DFT results

We ran r2SCAN on Mg2FeB6 (space group Pbam) and found that its highest spin moment in any atom-centred sphere is 0.73 Bohr magnetons.

When NbRhAl (space group P6_3/mmc) is calculated with r2SCAN, the plasma frequency ωp is 4.94 eV, the root mean square (RMS) electron velocity on the Fermi surface is 5.90 ×10⁵ m/s, the ρλ is 12.9 ×10⁻¹⁶ Ω m², the minimum plasma energy ħω_p is 4.02 eV, the Drude plasma energy (maximum over directions) is 6.40 eV and the resistivity scaling figure of merit ρλ for the best axis is 9.80 ×10⁻¹⁶ Ω m².

We ran r2SCAN on Hf4MnGa3 (space group Pmm2) and found that its Bader partial charge averaged over Hf sites is 1.30 e, its Bader partial charge averaged over Mn sites is -1.02 e and its Bader partial charge averaged over Ga sites is -1.39 e.

When SrAgAu (space group P-6m2) is calculated with r2SCAN, the volume-specific absorption cross-section σ_abs/V of a small sphere in H₂O (400–700 nm) is 35 μm²/μm³ and the volume-specific absorption cross-section σ_abs/V of a small sphere in H₂O (700–1350 nm) is 12 μm²/μm³.

When Sc6RuIn2 (space group P-62m) is calculated with r2SCAN, the reflectance (λ = 450 nm) is 42 %, the reflectance (λ = 550 nm) is 41 %, the reflectance (λ = 633 nm) is 46 % and the reflectance (λ = 650 nm) is 48 %.

We ran r2SCAN on ordered Ta0.5Nb0.5 (space group Fd-3m) and found that its real dielectric function ε1(633 nm) is -1.7 and its absorptive part ε2 of the complex permittivity for 633 nm light is 11.

When Rb3Na3CdBr8 (space group R-3m) is calculated with r2SCAN+rVV10, the hole effective mass mh* in the (001) plane is 3.3 m_0 and the hole effective mass along the c axis is 13 m_0.

We ran r2SCAN+rVV10 on Rb3AlAs2 (space group Ibam) and found that its computed Eg is 0.68 eV.

When CaGa2O(BO3)2 (space group R32) is calculated with r2SCAN, the electron effective mass m* is 0.57 m_0.

We ran r2SCAN on Na3SnSiO4(BO3) (space group P2_1/m) and found that its tin 5s occupation number per atom is 0.6, its occupied Sn 5s band center relative to the valence band maximum is -7.03 eV, its tin 5p occupation number per atom is 0.9, its occupied Sn 5p band center relative to the valence band maximum is -4.53 eV, its silicon 3p occupation number per atom is 0.9 and its occupied Si 3p band center relative to the valence band maximum is -4.22 eV.

When Cs2KTiF6 (space group Immm) is calculated with r2SCAN+U, the formation energy from the elements is -3.38 eV/atom.

We ran r2SCAN on Zr7In (space group Fm-3m) and found that its Bader partial charge averaged over Zr sites is 0.20 e and its Bader partial charge averaged over In sites is -1.38 e.

When SnIrS (space group P2_1/c) is calculated with r2SCAN, the mean Sn Bader volume is 18.3 Å3, the mean Ir Bader volume is 19.7 Å3 and the mean S Bader volume is 19.1 Å3.

When Nb6Ru5Cu (space group Immm) is calculated with r2SCAN, the ρλ along the worst axis is 12.8 ×10⁻¹⁶ Ω m².

We ran r2SCAN on Rh3In2Sn (space group P-3m1) and found that its mean atomic volume is 16.6 A^3/atom.

We ran r2SCAN on Ni6Rh5Pt (space group Immm) and found that its DOS at EF with SOC is 1.07 per eV per atom and its cohesive energy per atom with spin-orbit coupling (SOC) is 4.89 eV/atom.

We ran HSE06 on LiEuAsS3 (space group P2_1/c) and found that its computed direct band gap is 1.24 eV. When it is measured, the band gap is 2.0 eV.

We ran r2SCAN on Ru-99 Mossbauer data on Ba3YRu2O9 (space group P-3m1) and found that its Ru isomer shift relative to Ru metal is -0.14 mm/s, its Ru quadrupole coupling constant is -0.08 mm/s, its EFG Vzz (Ru) is -1.09 ×10²¹ V/m² and its Ru quadrupolar asymmetry parameter ηQ is 0.00.

When YAtBr2 (space group C2/m) is calculated with r2SCAN shifted to the HSE06 gap + SOC, the long-wavelength index of refraction is 2.01, the optical permittivity ε_opt is 4.04, the n(589 nm) is 2.10, the Δn (long-wavelength limit) is 0.123, the birefringence at 589 nm is 0.163 and the Abbe number Vd is 14.

We ran r2SCAN on NiMn5S8 (space group F-43m) and found that its Bader partial charge averaged over Ni sites is 0.68 e, its Bader partial charge averaged over Mn sites is 1.31 e and its Bader partial charge averaged over S sites is -0.90 e.

We ran HSE06 on InMoO4 (space group C2/c) and found that its computed direct band gap is 1.95 eV.

When ScNi2B2 (space group I4/mmm) is calculated with r2SCAN, the mean atomic volume is 10.1 A^3/atom.

When Sr9In4 (space group I4/m) is calculated with r2SCAN, the d ln M/d ln V is 4.33 and the bulk modulus is 21.7 GPa.

When RbUSeS (space group R3m) is calculated with r2SCAN+rVV10, the D(EF) is 0.10 per eV per atom.